Simulation summary

We ran r²SCAN on GaRhSe3 (P21/m) and found that its r2SCAN Eg w/o SOC is 0.92 eV.
When C8H11BF4N6O2 (P-1) is calculated with r²SCAN, the r2SCAN Eg w/o SOC is 3.25 eV.
When TlCs (Fddd) is calculated with r²SCAN, the r2SCAN Eg w/o SOC is 0.46 eV.
We ran r²SCAN on Ba₄OCl₆ (P6₃mc) and found that its r2SCAN Eg w/o SOC is 5.20 eV.
When BaO₂ (C2/c) is calculated with r²SCAN, the r2SCAN Eg w/o SOC is 3.89 eV.
We ran r²SCAN on RuBi4Cl2 (I4/m) and found that its r2SCAN Eg w/o SOC is 0.69 eV.
When C₁₄H₁₄N₂O₂S (P1̄) is calculated with r²SCAN, the r2SCAN Eg w/o SOC is 2.69 eV.
We ran r²SCAN on Be₂CaP₂ (P3̄m1) and found that its r2SCAN Eg w/o SOC is 1.00 eV.
When TiAg₂O₃ (C2/c) is calculated with r²SCAN, the r2SCAN Eg w/o SOC is 1.66 eV.
We ran r²SCAN on C₁₃H₁₄N₂O₃ (P1̄) and found that its r2SCAN Eg w/o SOC is 2.43 eV.
When Li2IrAgH6 (P-3m1) is calculated with r²SCAN, the r2SCAN Eg w/o SOC is 2.32 eV.
We ran r²SCAN on Al₂CoLa₃O₉ (P3̄m1) and found that its r2SCAN Eg w/o SOC is 2.11 eV.
We ran r²SCAN on Li₃GaB₂O₆ (P1̄) and found that its r2SCAN Eg w/o SOC is 4.97 eV.
We ran r²SCAN on LaCu2ScO2Se2 (P4mm) and found that its r2SCAN Eg w/o SOC is 1.06 eV.
When La₂SeF₄ (P4₂/mnm) is calculated with r²SCAN, the r2SCAN Eg w/o SOC is 3.70 eV.
When In₂K₃CsCl₆ (C2/m) is calculated with r²SCAN, the r2SCAN Eg w/o SOC is 3.74 eV.
When Rb4In2S5 (P-1) is calculated with r²SCAN, the r2SCAN Eg w/o SOC is 2.61 eV.
When HfCaCl₆ (P3̄1c) is calculated with r²SCAN, the r2SCAN Eg w/o SOC is 4.63 eV.
We ran r²SCAN on KPaPd2Sb2 (P-3m1) and found that its r2SCAN Eg w/o SOC is 0.10 eV.
We ran r²SCAN on C₁₀H₁₉NO (P2₁) and found that its r2SCAN Eg w/o SOC is 5.23 eV.
When Rb3Li2GaMo4O16 (I-42d) is calculated with r²SCAN, the r2SCAN Eg w/o SOC is 4.54 eV.
When ThOTe (P4/nmm) is calculated with r²SCAN, the r2SCAN Eg w/o SOC is 1.10 eV. Experimentally, it has an optical gap of 1.45 eV (at an unstated temperature, by optical absorption, on a single crystal).
When C₁₄H₁₄B₂N₂O₁₂Pt (P1̄) is calculated with r²SCAN, the r2SCAN Eg w/o SOC is 1.95 eV.
We ran r²SCAN on TlRb₂CsCl₄ (P2/m) and found that its r2SCAN Eg w/o SOC is 4.55 eV.
When C₂H₃ClCu₂N₄S (C2/c) is calculated with r²SCAN, the r2SCAN Eg w/o SOC is 2.47 eV.
When PdLaRbO₃ (C2/m) is calculated with r²SCAN, the r2SCAN Eg w/o SOC is 0.66 eV.
We ran r²SCAN on Li₄NaCl₅ (C2/m) and found that its r2SCAN Eg w/o SOC is 6.85 eV.
We ran r²SCAN on β-Na₂S₂ (P6₃/mmc) and found that its r2SCAN Eg w/o SOC is 1.60 eV.
When Cs5AgI4 (I4/mmm) is calculated with r²SCAN, the r2SCAN Eg w/o SOC is 1.94 eV.
We ran r²SCAN on In₂K₃As₃ (Cmce) and found that its r2SCAN Eg w/o SOC is 1.17 eV.
When In3TeCl7 (Cm) is calculated with r²SCAN, the r2SCAN Eg w/o SOC is 2.59 eV.
We ran r²SCAN on La₂Se₂S (Ibam) and found that its r2SCAN Eg w/o SOC is 0.64 eV.